Simulation summary

## AuRh15(BO3)16 (P-1, No. 2)
B3LYP results
formation energy: -1.80 eV/atom

## Rb3InSb2 (Ibam, No. 72)
r2SCAN meta-GGA results
magnetic moment: 0.00 μB/atom

## Li2CuSc2Hf6Te8Se8 (P3m1), no spin
r2SCAN+rVV10 results
volume: 26.4 Å³/atom

## alpha-zinc orthosilicate
r2SCAN+rVV10 results
density: 4.29 g/cm³
energy above competing phases: -24 meV/atom
cohesive energy: 5.09 eV/atom
measured: density 3.9 g/cm³ (willemite)

## PbHfN2 (P-3m1)
vdW-DF3-opt2 results
exfoliation energy: 20.0 meV/Å²
depth of a free layer's highest filled level below the vacuum's: 4.25 eV
net moment of a free layer: 0 μB per nm²
calculated excess of a free layer's least direct gap over its band gap: 0.25 eV
calculated excess of a free layer's band gap over the crystal's: 0.72 eV

## Ba4Zn5As4O3 (Pmna), (310) surface
r2SCAN meta-GGA results
adsorption energy of whole H2 in r2SCAN: -0.10 eV

## beta-Ga2O3 (C2/m), (100) surface
the study of adsorption in HSE06 (starting from r2SCAN's structures) results
adsorption energy of H2O by HSE06: -0.49 eV
adsorption energy of NH3 by HSE06: -0.67 eV
adsorption energy of H2O less that of NH3 by HSE06: 0.18 eV

## Ac3FeAl2O9 (P-3m1, No. 164)
r2SCAN+U results
density: 8.71 g/cm³
energy above competing phases: 9 meV/atom

## Rh6InAl4Sn (Pmmm)
r2SCAN meta-GGA results
bulk modulus: 197 GPa

## CuAl3 (Pmm2, No. 25), without spin polarization
r2SCAN meta-GGA results
volume: 14.7 Å³/atom

## Ni4TiGeRe4Te2O28(0001) (P312, No. 149)
HSE06, as a correction to r2SCAN+U+rVV10 results
ionisation energy by HSE06: 9.92 eV
electron affinity by HSE06 at the most stable face: 6.13 eV

## Cs3SeS4 (C2/m, No. 12)
r2SCAN+rVV10 results
magnetic moment: 0.00 μB/atom

## SnB3O6 (P2_1/c, No. 14)
r2SCAN meta-GGA results
density: 3.06 g/cm³
energy above competing phases: 101 meV/atom
cohesive energy: 6.12 eV/atom

## LaW2SbO9 (C2/c, No. 15)
r2SCAN meta-GGA results
density: 5.75 g/cm³
energy above competing phases: 15 meV/atom
cohesive energy: 6.18 eV/atom

## CsNO3 (R3m), (11-20) surface
r2SCAN meta-GGA results
surface energy: 0.17 J/m2

## Zr7RhCdIn (P4/mmm, No. 123)
GGA-PBEsol results
shear modulus: 48 GPa
Young's modulus: 125 GPa

## ordered ScSiTe1.5S1.5 (P1, No. 1)
HSE06 hybrid DFT results
calculated least direct gap: 1.82 eV
calculated band gap with spin-orbit coupling: 1.53 eV

## AlSi23C23N (Pm, No. 6)
evGW0 results
calculated band gap: 3.25 eV

## Co2Ir5Ge (Amm2)
r2SCAN meta-GGA results
formation energy: 0.06 eV/atom

## RbSr2GdSn12O16 (P3, No. 143)
r2SCAN meta-GGA results
bulk modulus: 32 GPa

## HfV2MoO10 (Pc, No. 7)
G0W0 with the Bethe-Salpeter equation (from r2SCAN) results
remark: estimated for the indirect exciton, with the direct one at 3.16 eV
calculated optical gap by G0W0 and the Bethe-Salpeter equation: 3.04 eV

## Y3InSe6(0 2 1) (Cmc2_1, No. 36)
r2SCAN+rVV10 results
surface energy: 0.67 J/m2

## nickel diphosphide (Pbca, No. 61), interstitial H atom
r2SCAN meta-GGA results
binding energy of one added H atom: -1.02 eV
volume that one added H atom takes up: 5.9 Å³
change of the cell's net moment with one H atom added: 0.00 μB

## CsLiScIn3 (P4/nmm, No. 129)
r2SCAN+rVV10 results
bulk modulus: 9 GPa

## CuO2 (Pbca)
a learned potential, on a structure that the potential relaxed and DFT didn't results
volume by a learned potential, on a structure that it relaxed and DFT didn't: 9.18 Å³ per atom
formation energy by a learned potential, on a structure that it relaxed and DFT didn't: -0.360 eV per atom
energy above rivals by a learned potential, on a structure that it relaxed and DFT didn't: 169 meV per atom
measured: CuO2 (Fmmm): volume 18.93 Å³/atom (diffraction)

## Ca3IrIn5 (P-62m)
r2SCAN meta-GGA results
bulk modulus: 51 GPa

## NaAlZr2N4(0 0 1) (Cmcm, No. 63)
r2SCAN+rVV10 results
remark: may be polar
surface energy: 1.78 J/m2

## NaPtGa2(0001) (R-3m, No. 166)
r2SCAN meta-GGA results
surface energy: 0.11 J/m2

## V17Si40 (C222, No. 21)
r2SCAN meta-GGA results
formation energy: -0.33 eV/atom

## LiAgInAlO4 (P2_1/m, No. 11)
r2SCAN meta-GGA results
volume: 11.2 Å³/atom

## K2AgNbS4 (Fddd)
HSE06 hybrid DFT results
calculated least direct gap: 2.69 eV

## Cd3Sn2TeI4Br4 (P-3m1)
r2SCAN meta-GGA results
electronic permittivity by r2SCAN: 6.85